At the DFT (r2SCAN) level, the (11-20) surface of Ga2AlAs2Sb (P3m1) (10.3 Å film) shows an IP of 5.09 eV.
According to hybrid DFT (HSE06), the (110) CdTe surface (9.3 Å thick film) has an IP of 5.82 eV. Experimentally, the (110) surface of CdTe (F-43m) has an ionisation energy of 5.78 eV ((110) face).
At the PBE0@PBE level, the (001) rock-salt AgCl surface (#225) (5.4 Å thick film) shows an IP of 7.35 eV. When AgCl (Fm-3m) is measured, the ionisation energy is 7.55 eV (UPS).
At the RPBE level, the (010) AlTaO4 surface (#15) (15.0 Å thick film) shows an IP of 6.81 eV.
According to PBE0@PBE, the (010) surface of Ga2AlP2As (Imm2) (3.9 Å film) has an IP of 6.31 eV.
According to DFT (r2SCAN), the (001) Na4SnS4 surface (#114) (6.9 Å thick film) has an IP of 6.20 eV.
According to DFT (LDA), a sheet of In2TeSe (R3m) (3 layers) (remark: doubtful) has an IP of 4.93 eV.
At the hybrid DFT (HSE06) level, a two-dimensional (2D) nanosheet of TiS3 shows an IP of 5.77 eV.
At the DFT-PBEsol level, the (001) surface of CoSbS (P213) (5.8 Å film) shows an IP of 4.48 eV.
At the DFT (LDA) level, a two-dimensional (2D) nanosheet of ordered GeS0.5Se0.5 (#26) (3-layer) (remark: doubtful) shows an IP of 4.78 eV. Experiment gives GeS0.5Se0.5 (alloy, Pnma) an ionisation energy of 5.6 eV (XPS).
At the rev-vdW-DF2 level, a sheet of Hf2TiS6 (C2/m) (1 layer) shows an IP of 6.36 eV.
According to BLYP, the Si_C defect in a sheet of C (1 of 32 replaced) (remark: doubtful) has an IP of 4.09 eV.
At the r2SCAN+rVV10 level, a two-dimensional (2D) nanosheet of gamma-GaSe (4-layer) (remark: doubtful) shows an IP of 5.43 eV. In experiments on GaSe (phase not stated), the ionisation energy is 5.4 eV.
At the DFT (LDA) level, a sheet of MoSeTe (R3m) (1 layer) (remark: doubtful) shows an IP of 5.02 eV.
According to DFT (LDA), the (10-10) cinnabar-type HgSe surface (#152) (6.1 Å thick film) has an IP of 5.53 eV. When HgSe (F-43m) is measured, the ionisation energy is 5.8 eV (photoelectric threshold).
At the PBE+D3 level, the (0001) α-Ga2O3 surface (6.8 Å thick film) shows an IP of 7.05 eV.
At the DFT (LDA) level, the (11-20) surface of YAgF4 (R-3m) (6.0 Å film) shows an IP of 6.94 eV.
According to HSE06@PBE, a sheet of In4Se3S (C2/m) (1 layer) (remark: doubtful) has an IP of 6.52 eV.
At the DFT-PBE level, the (001) surface of monoclinic HfO2 (P21/c) (10.5 Å film) shows an IP of 7.16 eV.
According to WC, the (010) wolframite-type ScTaO4 surface (17.0 Å thick film) has an IP of 6.75 eV.
At the DFT-PBE level, the (11-20) surface of Ca2NCl (R-3m) (5.4 Å film) shows an IP of 2.04 eV.
According to DFT-PBEsol, the (11-20) Ga3NAs2 surface (#156) (3.7 Å thick film) has an IP of 5.55 eV.
At the DFT (r2SCAN) level, the (110) surface of InAlN2 (I-42d) (9.9 Å film) shows an IP of 5.45 eV.
At the DFT-PBE level, the (11-20) ordered HgS0.5Te0.5 surface (#160) (8.8 Å thick film) shows an IP of 5.14 eV.